First-principles data

Q: What does r²SCAN give for HfTa2Sn3 in F222?
A: The calculated E_gap is 0.00 eV.

Q: What does HSE06 give for K₂Ge₂Te₃ in P2₁3?
A: The calculated E_gap is 2.24 eV.

Q: What does PBE0 give for Ca₄Pd₃RhF₁₆ in P1̄?
A: The calculated E_gap is 3.35 eV.

Task: estimate the r²SCAN result for perovskite BaZrS₃ in Pnma.
Answer: calculated E_gap 1.36 eV
Experimentally, it has a band gap of 1.78 eV (powder, diffuse reflectance).

Q: What does r2SCAN+U give for ZnNiRhO₄ in Imma?
A: The calculated E_gap is 0.00 eV.

Task: estimate the HSE06 result for Cs4CuGaTe4 in Pban.
Answer: calculated E_gap 2.24 eV

Task: estimate the r²SCAN result for Mn₃Cu₄Si in P6̄m2.
Answer: calculated E_gap 0.00 eV

Task: estimate the r²SCAN result for CaTa₂Ni₄ in I4/mmm.
Answer: calculated E_gap 0.00 eV

Q: What does r²SCAN give for InTi₃S₆ in P3̄1m?
A: The calculated E_gap is 0.00 eV.

Q: What does HSE06 give for MnCuP in Pnma?
A: The calculated E_gap is 0.50 eV.

Q: What does r²SCAN give for La₈MgNi₆ in R3̄ (no spin)?
A: The calculated E_gap is 0.00 eV.

Q: What does HSE06 give for AlTiTaO6 in P321?
A: The calculated E_gap is 4.65 eV.